| compound | symmetry | system | measured | functional | remark | result |
|---|---|---|---|---|---|---|
| 27R-CSi | #160 | - | CSi (3-layer polytype, F-43m): highest zone-centre phonon 795 cm⁻¹ (Raman) | r2SCAN meta-GGA | without LO-TO splitting | highest Γ-point phonon frequency 963 cm-1 |
| Ba2SrSO6 | Fm-3m | - | - | sX-LDA | - | calculated direct band gap 5.301 eV |
| Mg6SSe4Te | #8 | - | - | DFT-LDA | - | electron effective mass m* 0.18 mₑ |
| Ru-Cu compound RuCu7 | #225 | - | - | HSE06 hybrid DFT | - | D(E) averaged from about 0.2 eV below to about 0.2 eV above E_F 0.352 states/eV per atom |
| Zr6CuP2 | P-62m | - | - | HSE06 hybrid DFT | doubtful: it includes the strain energy of another functional's geometry | E_form -0.79 eV/atom |
| Zr-Ag-Zn compound ZrAgZn2 | #216 | - | - | HSE06 hybrid DFT | - | lowest Γ-point phonon frequency excluding acoustic modes (imaginary reported as negative) 131.4 cm-1 |
| KTlSe2 (potassium thallium selenide) | #140 | - | - | r2SCAN meta-GGA | - | mean high-frequency relative permittivity 6.606; n_avg (long-wavelength limit, mean over directions) 2.570 |
| Cd5MgS4Se2 | #8 | - | - | r2SCAN meta-GGA | - | electron effective mass m* 0.16 mₑ |
| Al2OS7W2 | #44 | - | - | HSE06 hybrid DFT | - | E_form -0.78 eV/atom |
| trigonal BaSi2 | #164 | - | BaSi2 (orthorhombic, Pnma): highest zone-centre phonon 486 cm⁻¹ (film, Raman microscopy) | HSE06 hybrid DFT | without LO-TO splitting | highest Γ-point phonon frequency 411 cm-1 |
| Mo4Se5STe2 | P1 | - | - | r2SCAN+D3(BJ) | - | E_form -0.66 eV/atom |
| BeAg2TiS4 (beryllium silver titanium sulfide) | #121 | - | - | r2SCAN+D3(BJ) | - | E_form -0.87 eV/atom |
| Ca6Ge2O | #225 | on the lattice of Ca6Sn2O | - | HSE06 hybrid DFT | without LO-TO splitting | highest Γ-point phonon frequency 315 cm-1 |
| ordered Cd0.25Zn0.75Se0.25Te0.25S0.5 | #25 | - | - | DFT (PBEsol) | - | volume 23.4 A^3/atom |
| AsGa2In3N4 | #160 | +0.75% uniaxial strain along [0001] | - | r2SCAN+SOC | - | volume 16.1 A^3/atom |
| MoAs (molybdenum arsenide) | #187 | on the lattice of MoP | - | PBEsol+DMFT | - | highest long-lived on-site d-electron moment in the paramagnetic (PM) phase 0.082 μB; maximum instantaneous local moment of a d shell 1.721 μB; quasi-particle mass in units of the bare band mass 1.108 |
| Nb6C2ON3 | Cm | -1.2% biaxial strain in the (001) plane | - | r2SCAN meta-GGA | - | volume 11.5 A^3/atom |
| CGe2PbSi2 | #156 | +1% biaxial strain in the (11-20) plane | - | mBEEF | - | volume 20.5 A^3/atom |
| PbTe (lead telluride) | #194 | +2.4% biaxial strain in the (11-20) plane | - | DFT-LDA | - | strain energy per atom 6.998 meV atom⁻¹; mean in-plane stress σ_∥ (positive = tensile) 1.599 GPa |
| Na3In2GaO6 (sodium indium gallium oxide) | #162 | - | - | HSE06 hybrid DFT | - | calculated band gap 3.80 eV |
| Al2As5Bi2In5 | #160 | - | - | PET-MAD-S 1.6 (machine-learned potential) | - | modulus of rigidity (Hill average) 23.97 GPa; isotropic Young's modulus in the Voigt–Reuss–Hill (VRH) scheme 62.27 GPa; elastic stiffness constant C11 86.61 GPa; elastic stiffness constant C12 35.51 GPa; elastic stiffness constant C13 30.46 GPa; elastic stiffness constant C33 98.75 GPa |
| AlB2N3 | #186 | at 12 GPa | - | r2SCAN meta-GGA | - | volume 7.1 A^3/atom |
| ordered In0.5Ga2.5N2As | #1 | - | - | DFT (PBEsol) | - | volume 15.1 A^3/atom |
| CMgN2 | #194 | - | - | r2SCAN meta-GGA | - | volume 10.9 A^3/atom |